DFT results

When the (11-20) surface plane of BiSb3 (R3m) (6.6-Å-thick slab) is calculated with PBE+D3, the conduction band minimum below the vacuum level is 4.10 eV.
We ran DFT (PBEsol) on GePb3Sn2 (Imm2) and found that its electronic density of states near the Fermi level (within about 0.2 eV) is 0.194 states/eV per atom.
We ran DFT (PBEsol) on P substituting for Si (site 5 of 9) in Ge5Si9 (Imm2) (11.1% P) and found that its calculated HOMO-LUMO energy gap ΔEHL is 0.000 eV.
We ran DFT (PBEsol) on a neutral Ga vacancy defect (v_Ga) (site 4 of 4) in AlAs4Ga4P (Cm) (30-atom supercell) and found that its mean outward NN displacement Δr around the defect is -0.214 Å and its max. displacement of host atoms is 0.331 Å.
When a neutral Sc vacancy in Mg2Sc (P63/mmc) (24-atom cell) is calculated with DFT (r2SCAN), the mean outward NN displacement Δr around the defect is -0.017 Å and the max. displacement of host atoms is 0.035 Å.
When a Sb substitutional on Ge (Sb_Ge) (4-fold site) in CGe3 (C2/m) (doped with 8.33% antimony) is calculated with DFT (PBEsol), the electronic density of states near the Fermi level (within about 0.4 eV) is 0.146 states/eV per atom.
Measurements on MoS2 (2H monolayer, P63/mmc) find an ionisation energy of 6.02 eV (monolayer, UPS). We ran DFT-LDA on a sheet of 3R-MoS2 (R3m) (1 layer) and found that its ionisation energy is 6.18 eV.
We ran DFT (PBE) on the (11-20) surface plane of AlCInO (P3m1) (5.1-Å-thick slab) and found that its electronic density of states near the Fermi level (within about 0.2 eV) is 0.332 states/eV per atom.